1. alpha-spodumene (LiAlSi2O6): HSE elastic stiffness constant C33 279 GPa, elastic stiffness constant C44 102 GPa, elastic stiffness constant C66 78.8 GPa
2. CsCl-type iron monoaluminide: optB88-vdW elastic stiffness constant C33 260 GPa, elastic stiffness constant C44 135 GPa, elastic stiffness constant C66 135 GPa
3. A15 V3Si (space group Pm-3n): r²SCAN elastic stiffness constant C33 336 GPa, elastic stiffness constant C44 79.6 GPa, elastic stiffness constant C66 79.6 GPa [experiment: C44 76.6 GPa (4.2 K)]
4. yttrium aluminum garnet (Y3Al5O12): SCAN elastic stiffness constant C33 340 GPa, elastic stiffness constant C44 115 GPa, elastic stiffness constant C66 115 GPa [experiment: C44 115.1 GPa (295 K)]
5. lutetium (space group P63/mmc): GGA-PBE elastic stiffness constant C33 94.0 GPa, elastic stiffness constant C44 30.7 GPa, elastic stiffness constant C66 31.4 GPa [experiment: C33 80.9 GPa (295 K, measured values compiled by Hearmon), C44 26.8 GPa (295 K, measured values compiled by Hearmon), C66 29.12 GPa (hcp, single crystal, 77.2 K)]
6. xenotime-type lutetium orthophosphate: r2SCAN+D3 elastic stiffness constant C33 402 GPa, elastic stiffness constant C44 88.1 GPa, elastic stiffness constant C66 23.4 GPa [experiment: C33 382 GPa (Brillouin scattering), C44 84.6 GPa (Brillouin scattering), C66 21.7 GPa (Brillouin scattering)]
7. orthorhombic potassium sulphate: MS2 elastic stiffness constant C33 56.6 GPa, elastic stiffness constant C44 10.6 GPa, elastic stiffness constant C66 19.1 GPa
8. scheelite-type PbWO4 (space group I41/a): SCAN elastic stiffness constant C33 112 GPa, elastic stiffness constant C44 24.5 GPa, elastic stiffness constant C66 44.2 GPa